{"compound": "RuCoSi2", "system": "thin film exposing the (001) face, about 9 Å thick, with Pd for the outermost Ru", "method": "LDA", "work function φ [eV]": 4.85}
{"compound": "RuFe", "system": "(110) film, about 8 Å thick, with Ni for the outermost Ru", "method": "PBE+rVV10L", "magnetization M [μB per atom]": 1.92}
{"compound": "SnPtS2Se2", "space_group": "C2/m, No. 12", "method": "PET-MAD-S 1.6+D3(BJ) (machine-learned potential)", "softest optical mode frequency at q = 0 (negative if unstable) [cm⁻¹]": 87.84}
{"compound": "Pt7Cu", "space_group": "Fm-3m, No. 225", "system": "neutral N at an interstitial site, 32-atom cell, Pt-rich", "method": "PET-OMAD-S (machine-learned potential)", "ΔE_f [eV]": 2.26}
{"compound": "ordered Ge0.125Si0.875", "space_group": "C2/m, No. 12", "system": "neutral missing Ge atom, 32-atom cell", "method": "optB88-vdW", "remark": "doubtful: the cell, or its vacuum, may be too small for this result", "calculated largest spacing between adjacent energy levels near the Fermi level [eV]": 0.559, "calculated HOMO-LUMO energy gap ΔE_HL [eV]": 0.559}
{"compound": "Sc2GaAl3N6", "space_group": "Cm", "method": "GGA-PBEsol", "formation enthalpy [eV atom⁻¹]": -1.30}
{"compound": "Nb6AsP5", "space_group": "C2, No. 5", "system": "W atom occupying a Nb lattice site (site 4 of 4), 1 in 30", "method": "r2SCAN+D3(BJ)", "substitution energy [eV]": 1.20}
{"compound": "Mg3ZnSe3Te", "space_group": "P1, No. 1", "method": "LDA", "electron effective mass m* [mₑ]": 0.17}
{"compound": "V (vanadium)", "space_group": "Im-3m, No. 229", "system": "(110) facet, 10.5 Å film", "method": "PET-OMAD-S (machine-learned potential)", "surface energy γ [J m-2]": 2.44, "expt.": "V (bcc, Im-3m): mean surface energy = 2.5 J/m²"}
{"compound": "(100)-oriented Ti4CN surface", "space_group": "I-4m2, No. 119", "system": "8.3 Å film", "method": "vdW-DF-cx", "work function φ [eV]": 3.11}
{"compound": "PdTiMoS6", "space_group": "Cm, No. 8", "system": "two-dimensional crystal, 1 layer", "method": "PBE+D3(BJ)", "mean NN distance [Å]": 2.385, "thickness between the outermost atoms [Å]": 3.658, "unit-cell parameter a [Å]": 3.126, "b-axis lattice constant [Å]": 17.88}
{"compound": "(110)-oriented rock-salt chromium nitride surface", "system": "4.3 Å film", "method": "RPBE", "remark": "not the ground state; doubtful", "magnetization M [μB per atom]": 1.10}
{"compound": "hexagonal nickel(II) telluride", "system": "Cu atom occupying a Ni lattice site, under +0.5% of biaxial strain in the (0001) plane, 1 in 16", "method": "r²SCAN", "average DOS within approximately ±0.4 eV of the Fermi level [states/eV per atom]": 0.602}
{"compound": "(11-20)-oriented 15R-zinc sulfide surface", "system": "5.7 Å film", "method": "HSE06+D4", "CBM depth below vacuum [eV]": 3.03, "expt.": "ZnS (phase not stated): electron affinity = 3.9 eV (300 K)"}
{"compound": "Mg3Zn3Se5O", "space_group": "R3, No. 146", "system": "neutral missing Se atom (site 2 of 3), 24-atom cell, from the pure elements", "method": "PET-OMat-S+D3(BJ) (machine-learned potential)", "ΔE_f [eV]": 3.27}
{"compound": "Li2AgSn", "space_group": "F-43m", "method": "GGA-PBE", "average DOS within approximately ±0.2 eV of the Fermi level [states/eV per atom]": 0.274, "average v_F [10⁵ m/s]": 9.865}
{"compound": "(11-20)-oriented CuPt-ordered GaP0.5As0.5 surface", "space_group": "R3m, No. 160", "system": "3.9 Å film", "method": "PBE0@PBE", "ionization energy [eV]": 6.15}
{"compound": "Ti5Al2C3 MAX phase", "system": "Nb atom occupying a Ti lattice site (site 1 of 3), 1 in 20", "method": "r²SCAN", "average DOS within approximately ±0.4 eV of the Fermi level [states/eV per atom]": 0.313}
{"compound": "(10-10)-oriented NiFe surface", "space_group": "R-3m, No. 166", "system": "5.0 Å film", "method": "LDA", "work function φ [eV]": 4.63}
{"compound": "Bi2Te3-type indium(III) telluride", "system": "two-dimensional crystal, 1 layer", "method": "r2SCAN+D3(BJ)", "average DOS within approximately ±0.2 eV of the Fermi level [states/eV per atom]": 0.311}
{"compound": "MgCdSn2O6", "space_group": "R3", "system": "Al substituting for Sn (site 1 of 2), 25% Al", "method": "r2SCANh", "calculated largest spacing between adjacent energy levels near the Fermi level [eV]": 2.928, "calculated HOMO-LUMO energy gap ΔE_HL [eV]": 0.000, "total spin moment per cell [μB]": 1, "maximum local spin moment [μB]": 0.129}
{"compound": "Cu (copper)", "method": "GGA-PBEsol", "unit-cell parameter a [Å]": 3.567, "expt.": "a = 3.61 Å (fcc, 298 K)"}
{"compound": "Ni2GeSi", "space_group": "Pmm2", "system": "(110) surface, 9.1 Å film", "method": "GGA-PBE", "surface energy γ [J m-2]": 0.74}
{"compound": "SnGeSi6O16", "space_group": "C2, No. 5", "method": "GGA-PBE", "calculated E_g [eV]": 4.16}
{"compound": "Ti5Te4", "space_group": "I4/m, No. 87", "system": "neutral Te antisite on the Ti site (12-fold site), 27-atom cell", "method": "GGA-PBE", "average DOS within approximately ±0.4 eV of the Fermi level [states/eV per atom]": 0.877}
{"compound": "CdNiO2", "space_group": "P3m1, No. 156", "method": "GGA-PBE", "average DOS within approximately ±0.2 eV of the Fermi level [states/eV per atom]": 0.529, "average v_F [10⁵ m/s]": 1.839, "spin polarization near the Fermi level [%]": -85.47, "maximum local spin moment [μB]": 1.553}
{"compound": "(100)-oriented LaFeSi surface", "space_group": "P4/nmm, No. 129", "system": "4.0 Å film", "method": "GGA-PBEsol", "remark": "doubtful", "work function φ [eV]": 3.12, "expt.": "LaFeSi (P4/nmm): work function = 3.2 eV (powder)"}
{"compound": "Ga5P2As3", "space_group": "Imm2", "method": "GFN1-xTB (tight binding)", "V/N [Å³/atom]": 23.3}
{"compound": "Zr2BC", "space_group": "R-3m, No. 166", "system": "Nb atom occupying a Zr lattice site, 1 in 14", "method": "GGA-PBE", "average DOS within approximately ±0.4 eV of the Fermi level [states/eV per atom]": 0.370}
{"compound": "W2HfSnS8", "space_group": "Pmm2", "method": "PET-OMat-S (machine-learned potential)", "remark": "doubtful: it includes the strain energy of another functional's geometry", "formation enthalpy [eV atom⁻¹]": -0.60}
{"compound": "PbSi4CGe4", "space_group": "Imm2", "system": "Sb substituting for Ge (site 1 of 4), 25% Sb", "method": "GGA-PBEsol", "remark": "doubtful", "average DOS within approximately ±0.4 eV of the Fermi level [states/eV per atom]": 0.213}
{"compound": "(110)-oriented chalcopyrite-type zinc tin antimonide surface", "system": "6.7 Å film", "method": "PET-OMat-S (machine-learned potential)", "surface energy γ [J m-2]": 0.43}